We ran r²SCAN+U on K2NiF4-type F<sub>4</sub>K<sub>2</sub>Mn and found that its volume is 16.4 Å³ per atom.

We ran r²SCAN+rVV10 on Zr3N3I2 (Immm) and found that its volume is 20.8 Å³ per atom.

We ran DFT-r2SCAN on BNaO<sub>4</sub>Pb (Pnma) and found that its volume is 13.0 Å³ per atom.

When Rb2(N3)I (P4/mbm) is calculated with rev-vdW-DF2, the volume is 25.9 Å³ per atom.

When CoO(OH) (P21/c) (no spin) is calculated with DFT-r2SCAN, the volume is 6.8 Å³ per atom. Measurements on CoO(OH) (P63/mmc) find a volume of 7.77 Å³/atom (diffraction).

When AcNiO<sub>3</sub> (Pm-3m) is calculated with DFT-r2SCAN, the volume is 11.8 Å³ per atom.

When RhSi<sub>3</sub>Y<sub>5</sub> (P6<sub>3</sub>/mcm) is calculated with DFT-r2SCAN, the volume is 23.5 Å³ per atom.

We ran DFT-PBE on CsKPd (Pnma) and found that its volume is 41.4 Å³ per atom.

When Cl<sub>6</sub>FeLiNi (Pnn2) is calculated with r²SCAN+U, the volume is 20.0 Å³ per atom.

When Bi<sub>4</sub>Mg<sub>5</sub>Pr (P-3m1) is calculated with DFT-r2SCAN, the volume is 29.2 Å³ per atom.

When Se<sub>3</sub>Sn<sub>2</sub> (Pnma) is calculated with DFT-PBE, the volume is 28.8 Å³ per atom.

When KMo<sub>4</sub>O<sub>12</sub> (C2/m) (without spin polarization) is calculated with r²SCAN+rVV10, the volume is 13.8 Å³ per atom.

When TaO (Fm-3m) is calculated with DFT-r2SCAN, the volume is 11.1 Å³ per atom. In the lab, TaO (Fm-3m) shows a volume of 10.81 Å³/atom (diffraction).

We ran r²SCAN+rVV10 on O<sub>4</sub>PbS (Ama2) and found that its volume is 13.2 Å³ per atom.

When CaPb<sub>3</sub>Se<sub>4</sub> (Pm-3m) is calculated with r²SCAN+rVV10, the volume is 28.3 Å³ per atom.

When Lu3FeOs5 (R-3m) is calculated with DFT (LDA), the volume is 16.2 Å³ per atom.

When As<sub>2</sub>BMn<sub>3</sub>Ru<sub>3</sub> (P-62m) is calculated with DFT-r2SCAN, the volume is 13.1 Å³ per atom.

We ran r²SCAN+rVV10 on Eu3PI3 (R-3c) and found that its volume is 34.5 Å³ per atom.

When F<sub>6</sub>InTa (Fm-3m) is calculated with DFT-r2SCAN, the volume is 25.7 Å³ per atom.

We ran r²SCAN+U on AsNiO<sub>4</sub> (P3<sub>1</sub>21) and found that its volume is 13.7 Å³ per atom.

When NbZn (P4/nmm) is calculated with DFT-r2SCAN, the volume is 16.7 Å³ per atom.

When As<sub>2</sub>BaCr<sub>2</sub> (I4/mmm) is calculated with DFT-r2SCAN, the volume is 22.6 Å³ per atom.

When AgMo<sub>6</sub>Te<sub>6</sub> (C2/m) is calculated with DFT-PBE, the volume is 27.6 Å³ per atom. Measurements on AgMo6Te6 (C2/m) find a volume of 24.63 Å³/atom (diffraction).

We ran r²SCAN+D4 on beta-oxalic acid (C<sub>2</sub>H<sub>2</sub>O<sub>4</sub>) and found that its volume is 9.2 Å³ per atom. Experiment gives it a volume of 9.81 Å³/atom (298 K, diffraction).

When AlCrZr (Cmcm) is calculated with DFT-r2SCAN, the volume is 17.5 Å³ per atom.

We ran DFT-r2SCAN on AuK<sub>2</sub>Sb (Cmcm) and found that its volume is 34.1 Å³ per atom.

We ran r²SCAN+U on CuFeF6 (P2/c) and found that its volume is 11.9 Å³ per atom.

When AuCdI<sub>3</sub> (R3) is calculated with DFT-PBE, the volume is 67.4 Å³ per atom.

We ran r²SCAN+rVV10 on BeClH (Cmc2<sub>1</sub>) and found that its volume is 14.2 Å³ per atom.

When AuLi<sub>3</sub>Na<sub>2</sub>S<sub>3</sub> (Cccm) is calculated with DFT-r2SCAN, the volume is 18.8 Å³ per atom.

We ran r²SCAN+U on Cl<sub>6</sub>CrCuRb<sub>2</sub> (P-3m1) and found that its volume is 25.2 Å³ per atom.

We ran DFT-PBEsol on K3ScV2O8 (P-3m1) and found that its volume is 15.1 Å³ per atom. Experiment gives it a volume of 15.36 Å³/atom (293 K, diffraction).